Computed values

When C15 ZrCo2 (-0.8% [001] uniaxial strain) is calculated with r²SCAN, the mass density is 8.703 g/cm³, the mean NN distance is 2.548 Å, the shortest Co–X distance (X in the first shell) is 2.412 Å, the longest center-to-vertex distance in the Co coordination polyhedron is 2.425 Å and the average strain perpendicular to the loading direction is 0.264 %. When unstrained ZrCo2 (Fd-3m) is measured, the density is 8.46 g/cm³. We ran HSE on monoclinic Cs2KRbAg2Sb2 (Pm) and found that its mass density is 4.377 g/cm³, its mean NN distance is 3.253 Å, its a is 6.967 Å, its lattice parameter b is 6.693 Å, its cell parameter along the c axis is 7.178 Å and its conventional unit cell angle β is 105.6 °. When hexagonal HfAl2 (P6/mmm) is calculated with r²SCAN, the mass density is 7.385 g/cm³, the mean NN distance is 2.691 Å and the average distance between Al and its 3 nearest neighbours is 2.546 Å. Experimentally, HfAl2 (P63/mmc) has a density of 7.532 g/cm³ (X-ray). When monoclinic Pb3ZnS3Te (Pm) is calculated with r²SCAN, the mass density is 5.856 g/cm³, the mean NN distance is 2.586 Å, the a is 6.410 Å, the lattice parameter b is 4.457 Å, the cell parameter along the c axis is 9.055 Å and the conventional unit cell angle β is 93.48 °. We ran r²SCAN on orthorhombic Au2SiSe3 (Cmc21) and found that its mass density is 6.792 g/cm³, its mean NN distance is 2.341 Å, its a is 12.75 Å, its lattice parameter b is 8.250 Å, its cell parameter along the c axis is 6.126 Å and its mean Au-site bond distance (CN = 4) is 2.758 Å. We ran r²SCAN on monoclinic In4AlBi3Sb2 (C2) and found that its mass density is 6.289 g/cm³, its mean NN distance is 2.790 Å, its a is 14.72 Å, its lattice parameter b is 6.598 Å, its cell parameter along the c axis is 10.42 Å and its conventional unit cell angle β is 134.9 °. We ran r²SCAN on Cu3AuSb8 (C2/m) and found that its mass density is 7.870 g/cm³, its mean NN distance is 2.654 Å, its a is 10.65 Å, its lattice parameter b is 8.228 Å, its cell parameter along the c axis is 8.426 Å and its conventional unit cell angle β is 128.9 °. We ran r²SCAN on orthorhombic Mg6La4CdAg (Fmm2) and found that its mass density is 4.641 g/cm³, its mean NN distance is 3.148 Å, its a is 6.869 Å, its lattice parameter b is 10.53 Å, its cell parameter along the c axis is 18.24 Å and its mean Cd-site bond distance (CN = 11) is 3.335 Å. We ran HSE on Mg2Cd2Sn2Se5S (Cm) and found that its mass density is 5.589 g/cm³, its mean NN distance is 2.784 Å, its a is 21.05 Å, its lattice parameter b is 4.023 Å, its cell parameter along the c axis is 6.971 Å and its conventional unit cell angle β is 109.3 °. We ran HSE on monoclinic lead metastannate (C2/m) and found that its mass density is 8.255 g/cm³, its mean NN distance is 2.076 Å, its a is 10.77 Å, its lattice parameter b is 4.027 Å, its cell parameter along the c axis is 6.993 Å and its conventional unit cell angle β is 97.30 °. In experiments on PbSnO3 (phase not stated), the density is 8.1 g/cm³. We ran r²SCAN on LT-TiPtGe ((110) biaxial strain, ε = -3%) and found that its mass density is 10.33 g/cm³, its mean NN distance is 2.518 Å, its shortest Pt–X distance (X in the first shell) is 2.517 Å, its longest center-to-vertex distance in the Pt coordination polyhedron is 2.576 Å and its perpendicular strain ε_⊥ along the (110) normal is 2.533 %. We ran r²SCAN on orthorhombic Cd2HgS3 (Cmc21) and found that its mass density is 5.636 g/cm³, its mean NN distance is 2.547 Å, its a is 12.51 Å, its lattice parameter b is 7.227 Å, its cell parameter along the c axis is 6.798 Å and its mean S-site bond distance (CN = 4) is 2.553 Å. When monoclinic HfTi2Fe2OsAl6 (Cm) is calculated with r²SCAN, the mass density is 7.241 g/cm³, the mean NN distance is 2.583 Å, the a is 14.27 Å, the lattice parameter b is 4.297 Å, the cell parameter along the c axis is 6.103 Å and the conventional unit cell angle β is 115.2 °. We ran r²SCAN on rhombohedral Bi3Sb3WO12 (R3) and found that its mass density is 7.538 g/cm³, its mean NN distance is 2.002 Å, its a is 10.60 Å, its cell parameter along the c axis is 9.290 Å, its average distance between Bi and its 7 nearest neighbours is 2.575 Å and its average distance between Sb and its 7 nearest neighbours is 2.566 Å. We ran r2SCAN+rVV10 on tetragonal V3Te2 (I4/mmm) and found that its mass density is 7.051 g/cm³, its mean NN distance is 2.666 Å, its a is 3.281 Å, its cell parameter along the c axis is 17.85 Å and its mean Te-site bond distance (CN = 5) is 2.770 Å. When tetragonal Sr2ZnS2F2 (P-4m2) is calculated with HSE, the mass density is 4.224 g/cm³, the mean NN distance is 2.432 Å, the a is 3.914 Å, the cell parameter along the c axis is 8.796 Å and the mean S-site bond distance (CN = 2) is 2.407 Å. We ran r²SCAN on Cd2P2O7 (C2/m) and found that its mass density is 4.822 g/cm³, its mean NN distance is 1.658 Å, its a is 6.826 Å, its lattice parameter b is 8.910 Å, its cell parameter along the c axis is 4.607 Å and its conventional unit cell angle β is 101.4 °. As measured, Cd2P2O7 (P-1) has a density of 4.886 g/cm³ (X-ray cell). When cubic CsRbSiH6 (F-43m) is calculated with r²SCAN, the mass density is 2.888 g/cm³, the mean NN distance is 1.914 Å, the a is 8.343 Å, the average distance between Cs and its 12 nearest neighbours is 2.988 Å and the average distance between Rb and its 12 nearest neighbours is 2.988 Å. When cubic rubidium hexabromostannate is calculated with HSE, the mass density is 3.946 g/cm³, the mean NN distance is 2.889 Å, the a is 10.90 Å and the mean Sn-site bond distance (CN = 6) is 2.613 Å. When it is measured, a = 10.678 Å (powder X-ray diffraction). We ran r²SCAN on rhombohedral In3GaNSb3 (R3m) and found that its mass density is 5.809 g/cm³, its mean NN distance is 2.529 Å, its a is 4.289 Å, its cell parameter along the c axis is 42.70 Å and its mean N-site bond distance (CN = 4) is 2.425 Å. When orthorhombic Ga4P2AsSb (Pmm2) is calculated with GGA-PBEsol, the mass density is 4.919 g/cm³, the mean NN distance is 2.421 Å, the a is 4.004 Å, the lattice parameter b is 8.013 Å, the cell parameter along the c axis is 5.656 Å and the mean Ga-site bond distance (CN = 4) is 2.454 Å. When NaAgSe (F-43m) is calculated with HSE, the mass density is 4.999 g/cm³, the mean NN distance is 2.829 Å, the a is 6.533 Å and the mean Ag-site bond distance (CN = 4) is 2.829 Å. When monoclinic Al3InGa2As2P4 (C2) is calculated with HSE, the mass density is 3.822 g/cm³, the mean NN distance is 2.404 Å, the a is 5.605 Å, the lattice parameter b is 16.85 Å, the cell parameter along the c axis is 5.604 Å and the conventional unit cell angle β is 90.13 °. We ran r²SCAN on tetragonal Ta2Mo5 (I4/mmm) and found that its mass density is 12.29 g/cm³, its mean NN distance is 2.746 Å, its a is 3.182 Å, its cell parameter along the c axis is 22.46 Å and its mean radius of the first coordination shell around the molybdenum site is 2.895 Å.